Calculated properties

compound; symmetry; system; theory; remark; computed band gap [eV]; experimental value
C6H13ClN2; #36; pressure: 1 GPa; rVV10; -; 4.57; -
barium strontium mercury germanide (BaSrHgGe); #131; -; HSE06; -; 0.00; -
CaMnO2; P4/mmm; spins up-up-down-down; r2SCAN; -; 0.00; -
triiron aluminide; #225; -; TM; -; 0.00; band gap = 0 eV (metallic, no gap)
Ce2O2Cl5; Cmmm; -0.75% biaxial strain in the (010) plane; r2SCAN; -; 0.00; -
dimanganese boride; #140; -; AM05; -; 0.00; Mn2B (phase not stated): band gap = 0 eV (a metal, no gap)
TiVFeCo intermetallic; #216; -; r2SCAN; -; 0.00; -
rubidium manganese antimonide (RbMnSb); #129; -; HSE06; -; 1.62; -
Pt2RuAl4 intermetallic; #160; keeping the Ni2RuAl4 lattice; HISS; -; 0.00; -
CuAgSb2Se4; #31; -; HSE06; -; 1.25; -
Nb2Co3Ir intermetallic; #166; -; PBEsol+SOC; -; 0.00; -
NbRu2Ni; P4/mmm; -1.2% biaxial strain in the (100) plane; PBEsol; -; 0.00; -
Cd3Zn2S2Te3; #44; -; HSE06; -; 1.55; -
Zr5Ru4In intermetallic; #123; uniaxially strained by +1.2% along [100]; mBEEF; -; 0.00; -
ZrHfGaC; P3m1; on the lattice of ZrNbGaC; HSE06; -; 0.00; -
Ag2CdSnSTe3; #1; -; r2SCAN; -; 0.45; -
Cu2HgGeS2Te2; #5; keeping the Cu2HgSnS2Te2 lattice; LDA; -; 0.00; -
Mn2Co2Ni3 intermetallic; #65; -; HSE06; not the ground state; 0.00; -
Co2Cu2NiAl5 intermetallic; #2; -; HSE06; -; 0.00; -
MnNi5Cu6 intermetallic; #71; pressure: 3 GPa; r2SCAN; -; 0.00; -
molybdenum iridium silicide (MoIr5Si4); #123; -; rev-vdW-DF2; -; 0.00; -
Fe5Co6Ga intermetallic; #65; +2.25% [001]/[010] shear strain; HSE06; -; 0.00; -
strontium calcium palladium oxide (SrCaPd2O6); #38; uniaxially strained by -0.8% along [010]; HSE06; -; 2.21; -
Al5P2AsSb2; #44; pressure: 3 GPa; HSE06; -; 1.50; -
Ti2AuAl intermetallic; #139; -; r2SCAN; -; 0.00; -
hafnium tantalum silicide (Hf3Ta3Si4); #38; -; HSE06; -; 0.00; -
trigonal barium disilicide; -; uniaxially strained by -1% along [1-100]; HSE06; -; 0.00; unstrained BaSi2 (Pnma): band gap = 1.24 eV (diffuse reflectance)
gallium vanadate; #65; -; DD-RSH-CAM; -; 2.45; -
Ti2Ru7 intermetallic; #69; -; HSE12s; -; 0.00; -
potassium tin phosphide (KSnP); #186; -; GW (G₀W₀@PBE); -; 1.41; -
coesite (SiO2); C2/c; -2.4% uniaxial strain along [001], other dimensions held; PBEsol; doubtful: a label or description may not fit the structure that was computed; 5.67; unstrained SiO2 (amorphous): band gap = 9.3 eV (photoconductivity)
CaCu2Se2; P-3m1; on the lattice of CaCu2S2; PBEsol; -; 1.15; -